Simulation summary

IrNi3Zr2 (space group R-3m, #166) by TM → density of states N(E) averaged over approximately EF ± 0.2 eV 0.874 states/eV per atom
Sc2InAlN4 (space group P3m1) by WC → orientationally averaged effective hole mass (harmonic average) 0.647 m0
Br6Na2Ru (space group R-3, #148) by r2SCAN+rVV10 → ρ_calc 4.207 g/cm3, average nearest-neighbour interatomic distance 2.592 Å, unit-cell parameter a 6.999 Å, cell length c 17.49 Å, average of the 6 shortest interatomic distances from the Na site 2.941 Å
Cu3Pt (space group C2/m, #12) by PBEsol → formation energy per atom -0.10 eV/atom [experiment: Cu3Pt (Pm-3m): formation enthalpy -43.19 kJ/mol (powder, direct synthesis calorimetry)]
HfSe4V (space group P2/m, #10) by rVV10 → K0 39 GPa
AuCV2 (space group R-3m, #166) by PET-OMat-S (machine-learned potential) → G_Hill 83.37 GPa, aggregate Young's modulus Y (VRH) 215.8 GPa, stiffness matrix element C11 298.0 GPa, stiffness matrix element C12 95.06 GPa, stiffness matrix element C13 122.5 GPa, stiffness matrix element C33 295.8 GPa
LiNbO3-type GeO3Zn, strained +1.8% in shear between [1-100] and [11-20] by r2SCAN → static dielectric constant ε0 18.0
RuTa2W (space group Fm-3m, #225) by rMS-RPBEl (remark: doubtful: the average over energy may be far from the value at the Fermi level itself, and can even change the other way) → density of states N(E) averaged over approximately EF ± 0.2 eV 0.333 states/eV per atom
AlBN2 (space group P-4m2, #115), at a pressure of 10 GPa by WC → atomic volume 7.8 Å^3/atom
Ruddlesden-Popper O4Sr2Ti (space group I4/mmm, #139), +0.5% isotropic strain within the (110) plane by r2SCAN → strain energy per atom 0.489 meV/atom, average of the two in-plane principal stresses (tension taken as positive) 1.386 GPa
CaB2C2 (space group I4/mcm) by r2SCAN → unit-cell parameter a 5.350 Å, cell length c 7.415 Å, ρ_calc 2.683 g/cm3, average nearest-neighbour interatomic distance 1.769 Å [experiment: a = 5.373, c = 7.415 Å (X-ray powder diffraction)]
FSY (space group P4/nmm, #129) by TPSS (remark: doubtful: it includes the strain energy of another functional's geometry) → formation energy per atom -2.72 eV/atom
Mg2SeTe (space group P3m1, #156), at a pressure of 6 GPa by revPBE0 → calculated min. direct gap 3.655 eV
AgCuGeHgSe3Te (space group P1, #1) by r2SCAN+SOC (remark: doubtful: it includes the strain energy of another functional's geometry) → formation energy per atom -0.24 eV/atom
AgCsPo (space group P4/nmm, #129), +3% isotropic strain within the (001) plane by LDA (remark: without LO-TO splitting) → maximum zone-center phonon frequency (no LO-TO splitting) 92 cm-1
Co2SnY (space group I4/mmm, #139), at the lattice parameters of YRh2Sn by r2SCAN+rVV10 → density of states N(E) averaged over approximately EF ± 0.2 eV 1.074 states/eV per atom, average vF 2.459 10⁵ m/s, degree of spin polarisation around EF -58.36 %, maximum site-projected spin moment 1.510 μ_B